Calculated properties

compound	symmetry	case	lab value	method	remark	result
hexagonal PdBaO$_3$	P6$_3$mc	-	-	r2SCANh	-	theoretical minimum vertical band gap 3.137 eV
monoclinic ordered Zr$_{0.25}$Ti$_{0.75}$Se$_3$	Cm	uniaxial [100] strain of +1%, laterally clamped	-	vdW-DF-cx	doubtful: the gap is so narrow that the bands may be crossed or inverted	theoretical minimum vertical band gap 0.162 eV
orthorhombic ordered Ca$_2$Si$_{0.5}$Ge$_{0.5}$O$_4$	Cmmm	-	-	hybrid DFT (HSE06)	-	theoretical minimum vertical band gap 5.905 eV
monoclinic C$_{10}$H$_{10}$Cl$_4$N$_2$Pt	C2/m	at 1.5 GPa	-	HSE06+D3(BJ)	-	theoretical minimum vertical band gap 2.110 eV
tetragonal NbYSe$_4$	I4$_1$/a	-	-	DFT-PBEsol	-	theoretical minimum vertical band gap 0.341 eV
rhombohedral AgSr$_2$O$_2$I	R$\bar{3}$m	-	-	GW (G0W0 from r2SCAN)	-	theoretical minimum vertical band gap 4.274 eV
trigonal SiBi$_4$Te$_7$	P$\bar{3}$m1	biaxially strained by -0.75% in the (0001) plane	-	LC-ωPBE	-	theoretical minimum vertical band gap 4.798 eV
hexagonal ScCsTe$_2$	P6$_3$/mmc	at the lattice parameters of RbScTe$_2$	-	evGW@r2SCAN	-	theoretical minimum vertical band gap 3.284 eV
CH6BF4N3	R3m	-	optical gap 6.42 eV (UV transmission cut-off edge)	PBEsol+D3(BJ)	-	theoretical minimum vertical band gap 5.762 eV
MgIn2SiSe6	R-3	-	-	hybrid DFT (HSE06)	-	theoretical minimum vertical band gap 0.973 eV
monoclinic Al$_2$NaS$_3$I	Cm	-	-	TASK	-	theoretical minimum vertical band gap 4.040 eV
orthorhombic ZnCu$_2$SiS$_2$Se$_2$	Fmm2	at 8 GPa	-	evGW0@r2SCAN	-	theoretical minimum vertical band gap 2.184 eV
tetragonal BiRb$_2$CsO$_4$	I$\bar{4}$2m	-	-	hybrid DFT (HSE06)	-	theoretical minimum vertical band gap 3.558 eV
hexagonal antimony trioxide (Sb$_2$O$_3$)	P6$_3$mc	at 4 GPa	Sb2O3 (Pccn): optical gap 3.32 eV (taking the transition as direct, at an unstated temperature, by diffuse reflectance, on a powder)	hybrid DFT (HSE06)	-	theoretical minimum vertical band gap 1.552 eV; directional harmonic mean hole mass ⟨1/m$_h$*⟩⁻¹ 0.884 m₀
Zn2CdO3	Cmc21	-	-	hybrid DFT (HSE06)	-	theoretical minimum vertical band gap 1.874 eV
CdZn3O4	R-3m	+1% biaxial strain in the (0001) plane	CdZn3O4 (alloy, P63mc): band gap 2.46 eV (film, near-band-edge luminescence)	hybrid DFT (HSE06)	-	theoretical minimum vertical band gap 1.932 eV; median optical transition energy 8.932 eV
CsKLiSb	P21/m	-	-	AM05	-	theoretical minimum vertical band gap 1.154 eV
CuAg3Hg2Si2S8	P1	-	-	evGW0@r2SCAN	-	theoretical minimum vertical band gap 1.339 eV
triclinic C$_7$H$_{10}$Se$_5$	P1	-	-	B3LYP	-	theoretical minimum vertical band gap 2.862 eV
Tl2PbF2I4	I4/mmm	-	-	mBJ	-	theoretical minimum vertical band gap 1.109 eV
monoclinic C$_{10}$H$_4$Br$_2$N$_4$S$_4$	P2$_1$/c	at 3 GPa	-	HISS	-	theoretical minimum vertical band gap 2.000 eV; directional harmonic mean hole mass ⟨1/m$_h$*⟩⁻¹ 1.006 m₀
monoclinic ScSb$_3$Se$_4$TeS	Pm	at 4.5 GPa	-	r2SCAN0	-	theoretical minimum vertical band gap 1.384 eV
tetragonal Sr$_2$Ca$_2$SbBiSe	I4mm	-	-	hybrid DFT (HSE06)	-	theoretical minimum vertical band gap 1.244 eV
tetragonal Ge$_2$SiN$_4$	I$\bar{4}$2d	uniaxially strained by -2% along [001]	-	evGW0@PBEsol	-	theoretical minimum vertical band gap 4.639 eV; median optical transition energy 11.01 eV
monoclinic germanium disulfide (GeS$_2$)	P2$_1$/c	at the lattice parameters of SiS$_2$	-	DFT (LDA)	-	theoretical minimum vertical band gap 2.372 eV
tetragonal TaAlPb$_2$O$_6$	P4/mmm	-	-	DFT (LDA)	-	theoretical minimum vertical band gap 1.267 eV
Cu4Zr2Te5S	Cm	+1.5% biaxial strain in the (001) plane	-	hybrid DFT (HSE06)	-	theoretical minimum vertical band gap 1.023 eV; E$_{strained}$ − E$_{unstrained}$ 2.772 meV per atom; mean in-plane stress (negative in compression) 1.380 GPa
rhombohedral RhKS$_2$	R3m	-	-	HSEsol+SOC	-	theoretical minimum vertical band gap 2.359 eV; directional harmonic mean hole mass ⟨1/m$_h$*⟩⁻¹ 1.309 m₀
HfTiPtS6	Cm	on the lattice of HfZrPtS6	-	HISS	-	theoretical minimum vertical band gap 1.902 eV
orthorhombic CaBF$_5$	Pmn2$_1$	-	-	AM05	-	theoretical minimum vertical band gap 7.829 eV
monoclinic ordered Hg$_{0.2}$Mg$_{0.4}$Zn$_{0.4}$Se$_{0.2}$Te$_{0.8}$	Cm	biaxially strained by +1% in the (010) plane	-	hybrid DFT (HSE06)	-	theoretical minimum vertical band gap 1.060 eV
orthorhombic Zn$_2$OCl$_2$	Fddd	uniaxially strained by +0.5% along [001]	-	hybrid DFT (HSE06)	-	theoretical minimum vertical band gap 3.967 eV; directional harmonic mean hole mass ⟨1/m$_h$*⟩⁻¹ 1.329 m₀; E$_{strained}$ − E$_{unstrained}$ 0.039 meV per atom; uniaxial normal stress (compression negative) 0.404 GPa